Computed values

With DFT-PBE, we obtain for PdIrCo₄Pt₂ (space group P2/c) (superlattice with 2/2 periodicity) a calculated energy gap of 0.00 eV. With HSE06@PBE, we obtain for SrMg₂Bi₂ (space group P3̄m1) a calculated energy gap of 1.02 eV. Calculations on ordered Sn₀.₅Si₀.₅O₂ (space group I4̄) with HSE06@PBE yield a calculated energy gap of 4.92 eV. Calculations on Zr₂MoWGe₄Si₄ (space group Pmc2₁) (superlattice with 2/2 periodicity) with DFT-PBE yield a calculated energy gap of 0.00 eV. Calculations on a two-dimensional structure of tungsten disulfide (WS₂) with HSE06@PBE (remark: doubtful: the step to a band edge, which was taken from another method's bands, may not hold here) yield a calculated energy gap of 2.61 eV. With HSE06@PBE, we obtain for BaPbSn₂O₆ (space group P4/mmm) a calculated energy gap of 2.85 eV. With rev-vdW-DF2, we obtain for palladium(II) chloride (PdCl₂) (space group C2/c) a calculated energy gap of 0.65 eV. With HSE06@PBE, we obtain for hexagonal lutetium oxide a calculated energy gap of 5.77 eV. Experiment gives Lu2O3 (Ia-3) a band gap of 5.5 eV (optical edge). With mBJ, we obtain for Sc₂AlGaN₄ (space group Cm) (superlattice with 1/1 periodicity) a calculated energy gap of 2.00 eV. With GW (G0W0 from PBE), we obtain for WMoSe₂S₂ (space group P6̄m2) (superlattice with 2/2 periodicity) a calculated energy gap of 1.22 eV. In experiments on WMoSe2S2 (alloy, P63/mmc), the optical gap is 1.74 eV (nanostructure, UV-Vis absorbance). Calculations on Mo2S2TeSe (space group P3m1) (2 + 2 superlattice) with DFT (LDA) (remark: doubtful: the gap is so narrow that the bands may be crossed or inverted) yield a calculated energy gap of 0.13 eV. With SCAN, we obtain for hcp hafnium (space group P6₃/mmc) a calculated energy gap of 0.00 eV. Measurements on it find a band gap of 0 eV (a metal, no gap).